Simulation summary

With LDA, we obtain for Ni (nickel) a mean density of states in a window of roughly ±0.4 eV centred on E_F of 1.508 states/eV per atom, a spin polarisation of the electronic states near the Fermi level of -62.06 % and a largest single-site spin moment (m_max) of 0.644 μB. Experimentally, Ni (Fm-3m) has an ordered moment of 0.6 μB (for Ni, reduced to saturation at 0 K). With revTPSS, we obtain for Be17Ta2 [R-3m] a mean density of states in a window of roughly ±0.4 eV centred on E_F of 0.174 states/eV per atom. With r²SCAN, we obtain for the point defect In_{Cu} (site 1 of 2) in Sr2Cu3O5 [Cmmm] (1-in-12 replacement) a mean density of states in a window of roughly ±0.4 eV centred on E_F of 0.203 states/eV per atom. Calculations on the point defect Ta_{Nb} in TiNbGaC [P-6m2] (1-in-8 replacement) with r²SCAN yield a mean density of states in a window of roughly ±0.4 eV centred on E_F of 0.312 states/eV per atom. Calculations on the point defect Ga_{Sn} in Pd9CuSn2 [P4/mmm] (1-in-4 replacement) with HSE06 yield a mean density of states in a window of roughly ±0.4 eV centred on E_F of 0.522 states/eV per atom. Calculations on NbW2MoB4 [Amm2] with LDA (remark: doubtful: the average over energy may be far from the value at the Fermi level itself, and can even change the other way) yield a mean density of states in a window of roughly ±0.4 eV centred on E_F of 0.382 states/eV per atom. With TASK, we obtain for the point defect V_{Mg} (q = 0) in Mg2PtPd [Cmmm] (simulation box of 32 atoms) a mean density of states in a window of roughly ±0.4 eV centred on E_F of 0.212 states/eV per atom. With r²SCAN+SOC, we obtain for a neutral Si vacancy (next to 1 C) in GeSiC [Cm] (36-atom cell) a mean density of states in a window of roughly ±0.4 eV centred on E_F of 0.155 states/eV per atom. Calculations on the point defect Ge_{i} (q = 0) in ordered Sn0.5Ge1.5C [P3m1] (simulation box of 24 atoms) with HSE06 yield a mean density of states in a window of roughly ±0.4 eV centred on E_F of 0.106 states/eV per atom. With r²SCAN+D3(BJ), we obtain for the point defect Sb_{S} (site 6 of 8) in Ta2WVS8 [P3m1] (1-in-24 replacement) (remark: doubtful) a mean density of states in a window of roughly ±0.4 eV centred on E_F of 0.429 states/eV per atom, a spin polarisation of the electronic states near the Fermi level of -19.28 % and a net magnetic moment of the simulation cell (spin only) of 7.289 μB. With MS-B86bl, we obtain for NbB2 [P63/mmc] a mean density of states in a window of roughly ±0.4 eV centred on E_F of 0.117 states/eV per atom. With LDA, we obtain for Hf substituting for Ti (next to 2 Ir and 6 Ru) in Ti6Ru5Ir [Immm] (1 in 12) a mean density of states in a window of roughly ±0.4 eV centred on E_F of 0.560 states/eV per atom. Calculations on the point defect V_{W} (q = 0) (next to 3 Ti and 11 W) in TiW6 [R-3m] (simulation box of 28 atoms) with HSE06 yield a mean density of states in a window of roughly ±0.4 eV centred on E_F of 0.491 states/eV per atom. With N12, we obtain for VIr2Te3Se3 [Cm] a mean density of states in a window of roughly ±0.4 eV centred on E_F of 0.553 states/eV per atom, a spin polarisation of the electronic states near the Fermi level of 26.45 % and a largest single-site spin moment (m_max) of 1.309 μB. Calculations on the point defect Nb_{Ag} in hcp silver [P63/mmc] (with 6.25% niobium) with LDA yield a mean density of states in a window of roughly ±0.4 eV centred on E_F of 0.421 states/eV per atom. Calculations on Ga substituting for In in InAl2C [P63/mmc] (1 in 8) with r²SCAN+rVV10+SOC yield a mean density of states in a window of roughly ±0.4 eV centred on E_F of 0.159 states/eV per atom. Calculations on the point defect Al_{Ge} in Cr2CoGe [F-43m] (1-in-8 replacement) with PBEsol (remark: doubtful) yield a mean density of states in a window of roughly ±0.4 eV centred on E_F of 0.969 states/eV per atom, a spin polarisation of the electronic states near the Fermi level of 66.27 %, a net magnetic moment of the simulation cell (spin only) of 7.335 μB and a largest single-site spin moment (m_max) of 1.619 μB. Calculations on the point defect V_{Pd} (q = 0) (site 3 of 5) in TaPd14Cu [P4/mmm] (simulation box of 32 atoms) with HSE06 yield a mean density of states in a window of roughly ±0.4 eV centred on E_F of 0.675 states/eV per atom. With SCAN, we obtain for Zr2Ti3RuN6 [C2/m] a mean density of states in a window of roughly ±0.4 eV centred on E_F of 0.510 states/eV per atom. Calculations on AuCuInSn3 [P3m1] with r²SCAN+SOC yield a mean density of states in a window of roughly ±0.4 eV centred on E_F of 0.373 states/eV per atom. With LDA, we obtain for a neutral Ni-on-Sc antisite (6-fold site) in Sc3Ni4P4 [C2/m] (33-atom cell) a mean density of states in a window of roughly ±0.4 eV centred on E_F of 0.442 states/eV per atom. With PBEsol, we obtain for CoInAgCu2 [Cmcm] a mean density of states in a window of roughly ±0.4 eV centred on E_F of 0.703 states/eV per atom, a spin polarisation of the electronic states near the Fermi level of -52.45 % and a largest single-site spin moment (m_max) of 1.589 μB. Calculations on the point defect N_{C} (site 5 of 7) in V2Nb3Ta2C7 [R3m] (with 14.3% nitrogen) with HSE06 yield a mean density of states in a window of roughly ±0.4 eV centred on E_F of 0.347 states/eV per atom. Calculations on the point defect V_{Al} (q = 0) (site 4 of 5) in ZnGa3Al12 [P4/mmm] (simulation box of 32 atoms) with PBEsol yield a mean density of states in a window of roughly ±0.4 eV centred on E_F of 0.409 states/eV per atom.